According to MACE-MPA-0 (machine-learned potential), ScInSiGeO7 in P1 has a volume per atom of 12.7 Å³/atom.
At the PBE+D3(BJ) level, a nanosheet of ZrSnS4 in P2/m, #10 (2-layer) shows an ionization potential of 6.56 eV.
According to DFT (PBE), a neutral W-site vacancy (site 4 of 4) in ordered WSe0.25Te1.75 in P3m1, #156 (supercell size: 36 atoms) has a computed E_gap (HOMO-LUMO) of 0.000 eV.
At the DFT-LDA level, LiBC in P63/mmc, #194 (remark: doubtful: it includes the strain energy of another functional's geometry) shows an E_form of -0.43 eV/atom.
At the DFT (PBEsol) level, a CoAl2(001) slab in I4/mmm, #139 (16.6 Å thick film) shows a surface energy γ of 1.82 J m⁻².
At the DFT (r2SCAN) level, B1 HfN shows a density of states N(E) averaged over approximately EF ± 0.4 eV of 0.301 states/eV per atom.
At the MACE-MPA-0+D3(BJ) (machine-learned potential) level, a nanosheet of ordered W0.5Mo0.5SSe in Cm, #8 (2-layer) shows an energy of cleavage of 0.52 J m⁻².
At the rev-vdW-DF2 level, a nanosheet of alpha-GeSe (1-layer slab) shows a computed E_gap of 1.15 eV. Experiment gives GeSe (Pnma) a band gap of 1.26 eV (nanostructure, 4 layers, diffuse reflectance).
At the r2SCAN+D3(BJ) level, a Cd2ZnSSe2(100) slab in I-4m2, #119 (8.4 Å thick film) shows a computed Eg^dir of 1.944 eV.
According to DFT (PBE), a rock-salt PbS(001) slab (9.0 Å thick film) has an ionization potential of 4.51 eV. Experiment gives PbS (Fm-3m) an ionisation energy of 5 eV (photoemission threshold).
According to hybrid DFT (HSE06), V substituting for Pt in vacancy-ordered double perovskite Cs2PtBr6 in Fm-3m (1 in 4) (remark: doubtful) has a computed maximum bandgap in the neighbourhood of the Fermi energy of 1.748 eV. In the lab, undoped Cs2PtBr6 (Fm-3m) shows an optical gap of 1.88 eV (powder).
According to DFT (PBE), TiTaC2 in P4/mmm, #123 has a cell length a of 3.123 Å and a length of lattice vector c of 4.400 Å.